Computed values

At the MEAM (force field) level, CoNi5 in P2/m, #10 shows an average volume per atom of 11 A^3/atom. At the PET-OMat-S (machine-learned potential) level, Pt4Se3S in P-1 shows an average volume per atom of 20 A^3/atom. At the DFT (PBEsol) level, LiLuS2 in R-3m shows an average volume per atom of 19 A^3/atom. At the DFT (r2SCAN) level, BaUTe4 in C2/m, #12 (remark: doubtful) shows an average volume per atom of 36 A^3/atom. According to DFT (PBEsol), Sr3InO in Pm-3m, #221 has an average volume per atom of 27 A^3/atom. At the SOGGA level, Cu3AgAl3 in P1, #1 shows an average volume per atom of 14 A^3/atom. At the DFT (PBEsol) level, Co6Fe3AlIn2 in Immm, #71 shows an average volume per atom of 12 A^3/atom. According to DFT (r2SCAN), VW3O8 in Immm, #71 has an average volume per atom of 11 A^3/atom. According to DFT (r2SCAN), MgYPd4Sn2 in C2/m, #12 has an average volume per atom of 18 A^3/atom. In experiments on CaFe3O5 (Cmcm), the volume is 10.62 Å³/atom (diffraction). According to DFT (r2SCAN), CaFe3O5 in Cmcm, #63 has an average volume per atom of 11 A^3/atom. According to DFT (r2SCAN), Ba2SbAs3P2 in P1 has an average volume per atom of 29 A^3/atom. According to hybrid DFT (HSE06), VIrRhCo in P2/m has an average volume per atom of 12 A^3/atom. According to PET-OMat-S (machine-learned potential), Ir5ZnAl4 in P4/mmm, #123 has an average volume per atom of 14 A^3/atom. At the PET-OMAD-S (machine-learned potential) level, CaZr4Zn5 in P4/mmm, #123 shows an average volume per atom of 19 A^3/atom. According to DFT (PBEsol), CsI2Br in Pnma has an average volume per atom of 42 A^3/atom. At the hybrid DFT (HSE06) level, Ca2AlNbO6 in P21/c shows an average volume per atom of 11 A^3/atom. According to DFT (PBEsol), Cs4CrSe3S in Cm, #8 has an average volume per atom of 38 A^3/atom. According to DFT (PBEsol), Ru2Rh2Co in Immm, #71 has an average volume per atom of 13 A^3/atom. At the PET-OMat-S (machine-learned potential) level, Mn2FePtNi2 in P4mm, #99 shows an average volume per atom of 13 A^3/atom. According to DFT (r2SCAN), Hf5W in Cmmm, #65 has an average volume per atom of 21 A^3/atom. At the DFT-LDA level, Ag2SiTe3 in Imm2, #44 shows an average volume per atom of 29 A^3/atom. According to SevenNet-l3i5 (machine-learned potential), Cu4Tl3InTe8 in C2, #5 has an average volume per atom of 32 A^3/atom. At the hybrid DFT (HSE06) level, ordered LiGaSTe0.25Se0.75 in P1, #1 shows an average volume per atom of 22 A^3/atom. According to PET-OMat-S (machine-learned potential), BaAu2ZnIn in I-4m2, #119 has an average volume per atom of 26 A^3/atom.